Computed values

We ran HSE12s on chalcopyrite ZnSnAs2 (-0.5% equibiaxial strain in (001)) and found that its V/N is 25.2 Å³/atom. Measurements on unstrained ZnSnAs2 (I-42d) find a volume of 25.04 Å³/atom (diffraction). We ran BEEF-vdW on HfZrTiTe3S3 in P1 and found that its V/N is 28.3 Å³/atom. When quartz-type AlAsO4 (+0.75% equibiaxial strain in (0001)) is calculated with PBEsol, the V/N is 14.0 Å³/atom. In the lab, unstrained AlAsO4 (P3121) shows a volume of 13.68 Å³/atom (diffraction). When Y4Sc2C3 in C2/m is calculated with PET-MAD-S 1.6 (machine-learned potential), the V/N is 21.7 Å³/atom. When AgH3NI in P21/m is calculated with PBEsol, the V/N is 15.6 Å³/atom. We ran HSE03 on KNa2TlCl4 in P2/m and found that its V/N is 27.7 Å³/atom. We ran PET-MAD-S 1.6 (machine-learned potential) on Mo2ZrCN2 in P3m1 and found that its V/N is 11.0 Å³/atom. When Ge4SnSSe4 in R3m is calculated with PBEsol, the V/N is 22.3 Å³/atom. We ran HSE06 on Au5Sn in P-1 and found that its V/N is 18.5 Å³/atom. Measurements on Au5Sn (R32) find a volume of 17.88 Å³/atom (diffraction). We ran PET-OMat-S (machine-learned potential) on Cu2SiSe3 in Imm2 and found that its V/N is 21.3 Å³/atom. When HfTiS6 in Pm is calculated with r2SCAN+D3(BJ), the V/N is 19.4 Å³/atom. We ran HSE06 on CuBr3 in R-3m and found that its V/N is 27.4 Å³/atom. We ran PBEsol on YScIn2N4 in C2/m (-2.4% equibiaxial strain in (001)) and found that its V/N is 12.3 Å³/atom. When TiAl in Fd-3m is calculated with HSE12 (remark: doubtful), the V/N is 16.4 Å³/atom. When bct Si in I4/mmm (ε_[001] = -0.75%, uniaxial) is calculated with LDA, the V/N is 20.8 Å³/atom. Experimentally, unstrained Si (Fd-3m) has a volume of 20.02 Å³/atom (298 K, diffraction). When In2AlGaP2Sb2 in Cm (-1.6% equibiaxial strain in (010)) is calculated with r2SCAN, the V/N is 26.6 Å³/atom.